PBEsol run on rock salt GeSe finished: polycrystalline shear modulus in the Voigt-Reuss-Hill approximation = 50.16 GPa, VRH-averaged elastic modulus E = 120.7 GPa, elastic constant C11 = 190.2 GPa, elastic constant C12 = 6.46 GPa, elastic constant C44 = 32.63 GPa
PET-OMat-S (machine-learned potential) run on TiSiC₂ in P6₃mc finished: polycrystalline shear modulus in the Voigt-Reuss-Hill approximation = 79.85 GPa, VRH-averaged elastic modulus E = 208.7 GPa, elastic constant C11 = 328.6 GPa, elastic constant C12 = 106.3 GPa, elastic constant C13 = 121.6 GPa, elastic constant C33 = 267.4 GPa
PBE+D3(BJ) run on Sb in P6₃/mmc finished: polycrystalline shear modulus in the Voigt-Reuss-Hill approximation = 21.44 GPa, VRH-averaged elastic modulus E = 57.11 GPa, ΔE (vs. R3̄m phase) = 135.8 meV atom⁻¹, VRH Poisson's ratio = 0.332, isotropic aggregate V_P = 3.472 km s⁻¹, transverse wave speed c_T in a polycrystalline solid = 1.743 km s⁻¹ [measured: Sb (R-3m): Young's modulus 77.9 GPa (as-cast), longitudinal speed of sound 3.4 km/s (solid, probably near melting point); Sb (trigonal, R-3m): shear modulus 20 GPa; Sb (α-As type, R-3m): Poisson's ratio 0.25, transverse speed of sound 1800 m/s, or 1.8 km/s]
PET-MAD-S 1.6+D3(BJ) (machine-learned potential) run on Ga₂In₂S₃Se in P3m1 finished: polycrystalline shear modulus in the Voigt-Reuss-Hill approximation = 18.57 GPa, VRH-averaged elastic modulus E = 47.03 GPa, elastic constant C11 = 90.98 GPa, elastic constant C12 = 30.17 GPa, elastic constant C13 = 11.72 GPa, elastic constant C33 = 41.91 GPa
PBEsol run on Ga4PSb2As in Pm finished: polycrystalline shear modulus in the Voigt-Reuss-Hill approximation = 37.76 GPa, VRH-averaged elastic modulus E = 93.89 GPa, VRH Poisson's ratio = 0.243, empirical-model Hv = 5.702 GPa, isotropic aggregate V_P = 4.590 km s⁻¹, transverse wave speed c_T in a polycrystalline solid = 2.674 km s⁻¹
PET-OMat-S (machine-learned potential) run on B2 YMg in Pm-3m finished: polycrystalline shear modulus in the Voigt-Reuss-Hill approximation = 21.87 GPa, VRH-averaged elastic modulus E = 55.45 GPa, elastic constant C11 = 51.40 GPa, elastic constant C12 = 34.00 GPa, elastic constant C44 = 39.80 GPa, VRH Poisson's ratio = 0.268 [measured: shear modulus 26.8 GPa (Voigt average from measured stiffnesses), C11 53.3 GPa, C12 36.4 GPa, C44 39 GPa]
PET-MAD-S 1.6 (machine-learned potential) run on Zn₂GeSiN₄ in Pc finished: polycrystalline shear modulus in the Voigt-Reuss-Hill approximation = 112.2 GPa, VRH-averaged elastic modulus E = 281.2 GPa
PET-OMat-S (machine-learned potential) run on L12 Ni3Ge in Pm-3m finished: polycrystalline shear modulus in the Voigt-Reuss-Hill approximation = 87.77 GPa, VRH-averaged elastic modulus E = 228.1 GPa, elastic constant C11 = 275.0 GPa, elastic constant C12 = 147.1 GPa, elastic constant C44 = 108.5 GPa, VRH Poisson's ratio = 0.300 [measured: C11 263 GPa (L12), C12 143 GPa (single crystal), C44 103 GPa (L12)]
PBE run on SiGe in R3 (remark: doubtful) finished: polycrystalline shear modulus in the Voigt-Reuss-Hill approximation = 51.73 GPa, VRH-averaged elastic modulus E = 123.6 GPa, elastic constant C11 = 147.7 GPa, elastic constant C12 = 36.76 GPa, elastic constant C13 = 31.62 GPa, elastic constant C33 = 115.7 GPa
PET-MAD-S 1.6 (machine-learned potential) run on InScN₂ in P1̄ finished: polycrystalline shear modulus in the Voigt-Reuss-Hill approximation = 118.7 GPa, VRH-averaged elastic modulus E = 295.6 GPa, highest zone-center phonon frequency of the computed cell = 613.8 cm^-1, ΔE relative to the C2/m configuration = -1.133 meV atom⁻¹
rev-vdW-DF2 run on WTe₂ in R3m finished: polycrystalline shear modulus in the Voigt-Reuss-Hill approximation = 29.31 GPa, VRH-averaged elastic modulus E = 70.64 GPa, elastic constant C11 = 133.1 GPa, elastic constant C12 = 26.63 GPa, elastic constant C13 = 14.62 GPa [measured: WTe2 (Pmn21): Young's modulus 149.1 GPa (monolayer)]
PET-MAD-S 1.6 (machine-learned potential) run on MoHf₂CN₂ in P3m1 finished: polycrystalline shear modulus in the Voigt-Reuss-Hill approximation = 117.5 GPa, VRH-averaged elastic modulus E = 300.9 GPa, elastic constant C11 = 394.6 GPa, elastic constant C12 = 156.4 GPa, elastic constant C13 = 147.7 GPa, elastic constant C33 = 359.3 GPa
SevenNet-0 (machine-learned potential) run on ZnCdCa₂O₄ in P4/mmm finished: polycrystalline shear modulus in the Voigt-Reuss-Hill approximation = 57.57 GPa, VRH-averaged elastic modulus E = 148.0 GPa, elastic constant C11 = 183.6 GPa, elastic constant C12 = 80.50 GPa, elastic constant C13 = 77.07 GPa, elastic constant C33 = 196.1 GPa
MACE-MPA-0 (machine-learned potential) run on ZnCr₆GeC₂ in P4/mmm finished: polycrystalline shear modulus in the Voigt-Reuss-Hill approximation = 70.85 GPa, VRH-averaged elastic modulus E = 187.9 GPa, elastic constant C11 = 337.1 GPa, elastic constant C12 = 101.5 GPa, elastic constant C13 = 101.7 GPa, elastic constant C33 = 337.2 GPa
PET-OMat-S+D3(BJ) (machine-learned potential) run on In₃AlPSb₃ in R3m, with the lattice vectors of AlIn₃AsSb₃ finished: polycrystalline shear modulus in the Voigt-Reuss-Hill approximation = 22.89 GPa, VRH-averaged elastic modulus E = 58.31 GPa, elastic constant C11 = 78.53 GPa, elastic constant C12 = 26.44 GPa, elastic constant C13 = 22.70 GPa, elastic constant C33 = 85.26 GPa
PET-OMat-S (machine-learned potential) run on Cu₃AgNi₂ in Pm finished: polycrystalline shear modulus in the Voigt-Reuss-Hill approximation = 54.78 GPa, VRH-averaged elastic modulus E = 146.4 GPa, VRH Poisson's ratio = 0.337, isotropic aggregate V_P = 4.893 km s⁻¹, transverse wave speed c_T in a polycrystalline solid = 2.429 km s⁻¹, Debye characteristic temperature from elastic data = 350.7 K
r²SCAN+rVV10 run on TiZrMg₂O₆ in P4/mmm finished: polycrystalline shear modulus in the Voigt-Reuss-Hill approximation = 82.76 GPa, VRH-averaged elastic modulus E = 216.1 GPa, elastic constant C11 = 292.9 GPa, elastic constant C12 = 172.7 GPa, elastic constant C13 = 94.20 GPa
rigid-ion Morse (force field) run on Ti2GeO6 in C2 (remark: doubtful) finished: polycrystalline shear modulus in the Voigt-Reuss-Hill approximation = 18.65 GPa, VRH-averaged elastic modulus E = 52.50 GPa, VRH Poisson's ratio = 0.408, isotropic aggregate V_P = 6.731 km s⁻¹, transverse wave speed c_T in a polycrystalline solid = 2.658 km s⁻¹, Debye characteristic temperature from elastic data = 339.2 K
PBEsol run on Li4NaF5 in I4/mmm finished: polycrystalline shear modulus in the Voigt-Reuss-Hill approximation = 42.86 GPa, VRH-averaged elastic modulus E = 104.6 GPa, elastic constant C11 = 117.5 GPa, elastic constant C12 = 30.44 GPa, elastic constant C13 = 36.17 GPa
PBEsol run on SrSeO₃ in P2₁/m finished: polycrystalline shear modulus in the Voigt-Reuss-Hill approximation = 26.69 GPa, VRH-averaged elastic modulus E = 69.06 GPa, VRH Poisson's ratio = 0.294, isotropic aggregate V_P = 4.391 km s⁻¹, transverse wave speed c_T in a polycrystalline solid = 2.374 km s⁻¹
PET-MAD-S 1.6 (machine-learned potential) run on GaInNAs in P3m1 finished: polycrystalline shear modulus in the Voigt-Reuss-Hill approximation = 20.99 GPa, VRH-averaged elastic modulus E = 57.79 GPa, elastic constant C11 = 83.88 GPa, elastic constant C12 = 61.18 GPa, elastic constant C13 = 71.33 GPa, elastic constant C33 = 180.3 GPa
PET-MAD-S 1.6 (machine-learned potential) run on Sn₂CuAg₅ in Pmm2 finished: polycrystalline shear modulus in the Voigt-Reuss-Hill approximation = 21.97 GPa, VRH-averaged elastic modulus E = 60.55 GPa
PET-OMat-S (machine-learned potential) run on ZnAg₃ in R3̄m finished: polycrystalline shear modulus in the Voigt-Reuss-Hill approximation = 21.67 GPa, VRH-averaged elastic modulus E = 60.03 GPa, elastic constant C11 = 120.9 GPa, elastic constant C12 = 68.35 GPa, elastic constant C13 = 66.63 GPa, elastic constant C33 = 139.5 GPa
PET-OMat-S (machine-learned potential) run on In₂TeS in R3̄m finished: polycrystalline shear modulus in the Voigt-Reuss-Hill approximation = 12.73 GPa, VRH-averaged elastic modulus E = 35.00 GPa, elastic constant C11 = 68.74 GPa, elastic constant C12 = 42.48 GPa, elastic constant C13 = 36.99 GPa, elastic constant C33 = 54.29 GPa
r²SCAN+rVV10 run on PtSnS₂Se₂ in P3m1 finished: polycrystalline shear modulus in the Voigt-Reuss-Hill approximation = 25.01 GPa, VRH-averaged elastic modulus E = 62.43 GPa, elastic constant C11 = 153.2 GPa, elastic constant C12 = 44.59 GPa, elastic constant C13 = 19.48 GPa
CHGNet 0.3.0 (machine-learned potential) run on magnesiocoulsonite (V₂MgO₄) (remark: not the ground state) finished: polycrystalline shear modulus in the Voigt-Reuss-Hill approximation = 19.72 GPa, VRH-averaged elastic modulus E = 55.65 GPa, elastic constant C11 = 116.0 GPa, elastic constant C12 = 98.73 GPa, elastic constant C44 = 33.93 GPa, VRH Poisson's ratio = 0.411
PET-MAD-S 1.6 (machine-learned potential) run on CdS in P63mc, on the lattice of CdSe finished: polycrystalline shear modulus in the Voigt-Reuss-Hill approximation = 19.58 GPa, VRH-averaged elastic modulus E = 48.51 GPa, elastic constant C11 = 60.32 GPa, elastic constant C12 = 20.06 GPa, elastic constant C13 = 14.42 GPa, elastic constant C33 = 60.29 GPa [measured: unstrained CdS (P63mc): Young's modulus 45 GPa, C12 54 GPa, C13 51 GPa, C33 93.8 GPa; unstrained CdS (hexagonal, P63mc): shear modulus 15 GPa (polycrystal, 293 K), C11 84.31 GPa (single crystal, 298 K)]
PBE run on Zn₃CdTe₄ in P3m1 finished: polycrystalline shear modulus in the Voigt-Reuss-Hill approximation = 18.80 GPa, VRH-averaged elastic modulus E = 48.87 GPa, elastic constant C11 = 66.30 GPa, elastic constant C12 = 29.54 GPa, elastic constant C13 = 23.28 GPa
PBE+D3(BJ) run on wurtzite LiCl finished: polycrystalline shear modulus in the Voigt-Reuss-Hill approximation = 7.87 GPa, VRH-averaged elastic modulus E = 21.53 GPa, elastic constant C11 = 37.28 GPa, elastic constant C12 = 23.08 GPa, elastic constant C13 = 21.19 GPa [measured: LiCl (NaCl structure, Fm-3m): Young's modulus 47.97 GPa (polycrystal, 298 K, Voigt-Reuss-Hill average of single-crystal constants, from single-crystal elastic constants); LiCl (rock salt, Fm-3m): shear modulus 19.26 GPa (295 K, Hill average of measured single-crystal constants, ultrasonic pulse)]
SevenNet-l3i5 (machine-learned potential) run on PbHfSr₂O₆ in Fm3̄m finished: polycrystalline shear modulus in the Voigt-Reuss-Hill approximation = 66.50 GPa, VRH-averaged elastic modulus E = 170.9 GPa, elastic constant C11 = 238.6 GPa, elastic constant C12 = 79.07 GPa, elastic constant C44 = 58.89 GPa, VRH Poisson's ratio = 0.285
PBE run on K2NiF4-type ZrBa₂O₄ finished: polycrystalline shear modulus in the Voigt-Reuss-Hill approximation = 56.64 GPa, VRH-averaged elastic modulus E = 144.3 GPa, elastic constant C11 = 207.2 GPa, elastic constant C12 = 52.51 GPa, elastic constant C13 = 64.04 GPa
SevenNet-l3i5 (machine-learned potential) run on Bi₄Mg₄CaSr in P2/m finished: polycrystalline shear modulus in the Voigt-Reuss-Hill approximation = 12.38 GPa, VRH-averaged elastic modulus E = 33.14 GPa